First-principles data

PET-OMat-S (machine-learned potential) predicts that potassium calcium bromide (Cmcm, no. 63) (-0.75% biaxial strain in the (001) plane) has a softest optical mode frequency at q = 0 (negative if unstable) of 37.05 cm^-1.
DFT (r2SCAN) predicts that BaYCuSe3 (Cmcm, no. 63) (-3% biaxial strain in the (001) plane) (remark: without LO-TO splitting) has a highest-frequency Γ mode without LO–TO splitting of 215 cm^-1.
DFT (LDA) gives Mg4Co3PtSb4 (P-43m) a D(E) averaged from about 0.4 eV below to about 0.4 eV above EF of 0.765 states/eV per atom.
DFT (LDA) gives BaCa3Pd (Pm-3m, no. 221) (remark: without LO-TO splitting) a highest-frequency Γ mode without LO–TO splitting of 204 cm^-1.
SevenNet-l3i5 (machine-learned potential) gives V2NiPd5 (I4/mmm, no. 139) (remark: without LO-TO splitting) a highest-frequency Γ mode without LO–TO splitting of 255 cm^-1.
SevenNet-l3i5+D3(BJ) (machine-learned potential) predicts that BiSbS2F2 (Pmn21, no. 31) has a ΔEf of -1.30 eV per atom.
DFT (LDA) gives InGa4As2Sb3 (Imm2, no. 44) (-1% biaxial strain in the (001) plane) a strain energy Es of 1.583 meV per atom and an avg. in-plane stress (+ = tension) of -0.967 GPa.
As measured, unstrained PbO2 (P42/mnm) has a volume of 13.88 Å³/atom (diffraction). PET-OMAD-S (machine-learned potential) predicts that β-plumbic oxide (-1.2% biaxial strain in the (100) plane) has a V/N of 14.2 A^3/atom.
DFT (r2SCAN) gives LiCuAl2Se4 (I-4, no. 82) a softest optical mode frequency at q = 0 (negative if unstable) of 70.78 cm^-1.
DFT (r2SCAN) predicts that Ga2AlN3 (Cmc21, no. 36) has a ΔEf of -0.98 eV per atom.
HSE03 gives trinickel silicide (Pm-3m, no. 221) (+2% uniaxial strain along [110]) a softest optical mode frequency at q = 0 (negative if unstable) of 188.3 cm^-1.
hybrid DFT (HSE06) gives potassium auride (Fm-3m, no. 225) (remark: without LO-TO splitting) a highest-frequency Γ mode without LO–TO splitting of 86 cm^-1.